Simulation summary

According to PBEsol+D3(BJ), LaSiAl3 [I4mm] (with the lattice vectors of LaGaAl3) has a DOS within ~0.2 eV of EF of 0.419 states/eV per atom. According to N12, Rh5Ge3 [Cmmm] has a DOS within ~0.2 eV of EF of 0.429 states/eV per atom. At the HISS level, Sr2Cr3As2O2 [I-4m2] (P = 4 GPa) shows a DOS within ~0.2 eV of EF of 0.193 states/eV per atom, a degree of spin polarisation around EF of 2.95 % and a largest single-site spin moment (m_max) of 3.813 μ_B. In the lab, Sr2Cr3As2O2 (I4/mmm) at ambient pressure shows an ordered moment of 2.68 μB (for Cr, neutron powder diffraction). According to HSEsol, AgAuIn2 [Amm2] (remark: doubtful: the k-mesh, or the interpolation on it, may be too coarse) has a DOS within ~0.2 eV of EF of 0.277 states/eV per atom and an avg. Fermi velocity vF of 11.94 10⁵ m/s. According to DFT-HSE06, MgYIr2Ga2 [P-3m1] has a DOS within ~0.2 eV of EF of 0.157 states/eV per atom, an isotropic shear modulus μ (Hill approximation) of 65.81 GPa, an E_Hill of 167.0 GPa, an elastic stiffness constant C11 of 260.7 GPa, an elastic stiffness constant C12 of 112.3 GPa and an elastic stiffness constant C13 of 60.17 GPa. At the DFT (LDA) level, AgPd [P3m1] shows a DOS within ~0.2 eV of EF of 0.721 states/eV per atom and an avg. Fermi velocity vF of 4.432 10⁵ m/s. According to rev-vdW-DF2, Sc4HfCd [P4/mmm] has a DOS within ~0.2 eV of EF of 1.511 states/eV per atom. At the HSE12s level, SrIrZn2 [R3m] (-4.5% biaxial strain in the (0001) plane, other dimensions held) shows a DOS within ~0.2 eV of EF of 0.280 states/eV per atom, an avg. Fermi velocity vF of 5.632 10⁵ m/s, a strain energy of 68.40 meV/atom and a mean in-plane stress (negative in compression) of -11.58 GPa. At the AM05 level, TaNb2Cr2Mo [Cmmm] shows a DOS within ~0.2 eV of EF of 0.799 states/eV per atom. According to HSEsol, AlSb [P63/mmc] (+2% equibiaxial strain in (0001), other strain components zero) has a DOS within ~0.2 eV of EF of 0.283 states/eV per atom, an avg. Fermi velocity vF of 8.738 10⁵ m/s and a mean in-plane stress (negative in compression) of 3.004 GPa. According to LDA (VWN), PdPtGe [P4/nmm] has a DOS within ~0.2 eV of EF of 0.161 states/eV per atom. At the DFT-r2SCAN level, GaAlNAs [R3m] (+2.4% shear strain between [0001] and [11-20]) shows a DOS within ~0.2 eV of EF of 0.100 states/eV per atom, an orientationally averaged unscreened plasma frequency of 1.797 eV, a direction-averaged ρλ of 71.97 10⁻¹⁶ Ω m², a strain energy of 1.424 meV/atom and a τ_shear of 1.175 GPa. According to DFT-r2SCAN, D022 VAl3 has a DOS within ~0.2 eV of EF of 0.209 states/eV per atom and an avg. Fermi velocity vF of 2.053 10⁵ m/s. According to DFT-PBEsol, AgCuSb [F-43m] has a DOS within ~0.2 eV of EF of 0.326 states/eV per atom, an avg. Fermi velocity vF of 10.20 10⁵ m/s, an orientationally averaged unscreened plasma frequency of 6.974 eV and a direction-averaged ρλ of 10.62 10⁻¹⁶ Ω m². At the LDA+SOC level, Y2HfN3 [P-3m1] shows a DOS within ~0.2 eV of EF of 0.187 states/eV per atom. According to MS1, NbNi4 [I4/m] (on the lattice of NbPt4) has a DOS within ~0.2 eV of EF of 1.706 states/eV per atom. At the DFT (LDA) level, PdIrGeSi [Cmmm] shows a DOS within ~0.2 eV of EF of 0.369 states/eV per atom. According to TM, MoNb [Fd-3m] (remark: doubtful) has a DOS within ~0.2 eV of EF of 0.697 states/eV per atom and an avg. Fermi velocity vF of 6.874 10⁵ m/s. According to DFT-HSE06, hcp Cd has a DOS within ~0.2 eV of EF of 0.239 states/eV per atom. At the SCAN+rVV10 level, TaMoS3Se [P3m1] shows a DOS within ~0.2 eV of EF of 0.405 states/eV per atom. At the DFT-HSE06 level, SnGe [P4/nmm] shows a DOS within ~0.2 eV of EF of 0.457 states/eV per atom and an avg. Fermi velocity vF of 11.80 10⁵ m/s. At the DFT-HSE06 level, L12 TiAl3 [Pm-3m] shows a DOS within ~0.2 eV of EF of 0.507 states/eV per atom and an avg. Fermi velocity vF of 5.713 10⁵ m/s. At the WC level, La3InS [Pm-3m] shows a DOS within ~0.2 eV of EF of 0.657 states/eV per atom. According to DFT-r2SCAN, Nb3VSi2C2 [P3m1] has a DOS within ~0.2 eV of EF of 0.357 states/eV per atom.